| Compound | Space group | Case | Method | Remark | Volume per atom [A^3/atom] | experimental value |
|---|---|---|---|---|---|---|
| InSbSe2 | C2/m, #12 | - | GGA-PBEsol | - | 29.6 | - |
| C16H28N2O2Hg | C2 | - | r²SCAN+D3(BJ) | - | 8.7 | - |
| intermetallic Mg4TaAg5 | P4/mmm, #123 | - | r²SCAN | - | 17.7 | - |
| ZnHg2SSe2 | P3m1, #156 | - | r²SCAN | - | 21.2 | - |
| Nb2MoIr | Fm-3m | - | LDA | - | 15.6 | - |
| Zn5OTe4 | I-4, #82 | - | r²SCAN | - | 24.2 | - |
| Pb2SeS | P4/mmm | - | r²SCAN | - | 28.1 | - |
| yttrium aluminum tantalum oxide (YAlTa2O8) | I-4, #82 | - | GGA-PBEsol | - | 10.7 | - |
| FeV2Si2 | P4/mbm | - | SevenNet-0 (machine-learned potential) | doubtful: it relaxed to a cell whose proportions differ from the given one's by over 8% | 12.6 | - |
| C2H8IN | C2/m, #12 | under 3 GPa pressure | r²SCAN+D3(BJ) | - | 9.4 | - |
| Ge2Hg2STe3 | P4/mmm, #123 | - | r²SCAN | - | 26.5 | - |
| intermetallic RuPt4Zn | P4/mmm, #123 | - | SOGGA11 | - | 14.7 | - |
| tetrafluoromethane (CF4) | C2/c, #15 | under 8 GPa pressure | r²SCAN+D3(BJ)-ATM | - | 9.2 | - |
| Nb6C3N | R3, #146 | - | PET-MAD-S 1.6 (machine-learned potential) | - | 12.9 | - |
| 27H-carborundum | - | uniaxial [11-20] strain of -0.5% | r²SCAN+D4 | - | 10.2 | unstrained SiC (R3m): volume 10.36 Å³/atom (diffraction) |
| RbCaSbI6 | P312 | - | r²SCAN | - | 48.7 | - |
| potassium astatide (KAt) | Fm-3m, #225 | - | HSE | - | 49.1 | - |
| In3BN2P2 | P3m1 | at 1.5 GPa | PET-OMAD-S (machine-learned potential) | - | 16.6 | - |
| lead tin selenide (Pb3SnSe4) | C2/m, #12 | under 1 GPa pressure | vdW-DF-cx | - | 28.5 | - |
| BaSrTiS4 | I4mm | - | r²SCAN | - | 24.7 | - |
| Fe2TeSeS2 | Pm, #6 | under 8 GPa pressure | GGA-PBEsol | - | 15.1 | - |
| Ta4VW | P4mm | - | PET-OMat-S (machine-learned potential) | - | 17.1 | - |
| Ti2MnPt2CuAl2 | P-4m2, #115 | - | GGA-PBEsol | - | 13.8 | - |
| KRuBi2O6 | R3 | - | GAM | doubtful | 16.4 | - |
| barium iridium aluminum oxide (BaIrAlO6) | P312, #149 | - | GGA-PBEsol | - | 14.2 | - |
| Ba3CaIr2O8 | P-3m1 | - | GGA-PBEsol | doubtful | 16.1 | - |
| Ni4InSn2Sb | I4/mmm | - | r²SCAN | - | 17.7 | - |
| tin(II) selenide (SnSe) | F-43m, #216 | - | MACE-MPA-0 (machine-learned potential) | - | 38.0 | SnSe (Fm-3m): volume 27.27 Å³/atom (diffraction) |
| LaZn2GeC | Cmcm, #63 | - | GGA-PBEsol | - | 17.0 | - |
| uranium rhodium germanide (URh2Ge2) | P4/nmm, #129 | - | PET-OMat-S (machine-learned potential) | not the ground state | 17.8 | - |
| MgGeTe2 | P4/mmm, #123 | - | PET-MAD-S 1.6 (machine-learned potential) | - | 26.6 | - |
| B2 lanthanum monophosphide | - | - | r²SCAN | - | 24.3 | LaP (Fm-3m): volume 27.18 Å³/atom (diffraction) |